Calculated properties

crystal; symmetry; case; theory; remark; result; expt.
Y6As2P3Te; C2/m; -; DFT-PBEsol; -; mean distance d_avg of the 6 nearest atoms from the Y site 2.868 Å; -
dibarium nitride; R-3m, rhombohedral; -; rVV10; -; mean atomic volume 35 Å3/atom; volume 35.03 Å³/atom (293 K, diffraction)
Ge4 Hf1 Ni4 Zr2; Immm, orthorhombic; -0.5% strain applied along the [100] axis; PET-OMat-S (machine-learned potential); -; mean atomic volume 15 Å3/atom; -
C2H4N2S2; P21/c; at 1 GPa; vdW-DF2; -; computed min. direct gap 2.171 eV; -
Ga1 K1 Se2; I-42d, tetragonal; -; DFT-HSE06; -; conduction-band effective mass 0.29 m_0; -
Al3 As7 Ga4; P1, triclinic; -; DFT-PBEsol; -; mean atomic volume 23 Å3/atom; -
Ir2 Ru1 Zr1; P4/mmm, tetragonal; -; DFT-r2SCAN; -; "elastic constant C13 218.6 GPa; elastic constant C33 398.9 GPa; elastic constant C44 185.8 GPa; polycrystalline Poisson's ratio ν (Hill average) 0.291; longitudinal sound velocity vl (polycrystalline) 5.400 km s⁻¹; shear sound speed (polycrystalline) 2.932 km s⁻¹"; -
hexagonal yttrium(III) oxide; P-3m1, trigonal; -1.2% strain applied along the [1-100] axis; DFT-HSE06; -; "computed min. direct gap 6.080 eV; directional harmonic mean hole mass ⟨1/mh*⟩⁻¹ 0.894 m_0; strain energy 0.542 meV per atom; applied uniaxial stress (σ > 0 for tension) -1.048 GPa"; unstrained Y2O3 (bixbyite, Ia-3): band gap 5.5 eV
Pd2 Ti1 Zr1; P4/mmm, tetragonal; -; LAK; -; computed energy gap 0.0 eV; -
C1 Mg1 Zr3; Pm-3m, cubic; -; SCAN; -; mean atomic volume 19 Å3/atom; -
tungsten semicarbide; P-31m, trigonal; -; DFT-r2SCAN; doubtful: two programs disagree under PBEsol; "reflectivity at 589 nm 51.20 %; imaginary refractive index (589 nm) 2.921; imaginary refractive index (193 nm) 2.244"; -
Ge1 Pd7; Fm-3m, cubic; -; GFN1-xTB (tight binding); -; bulk modulus 136 GPa; -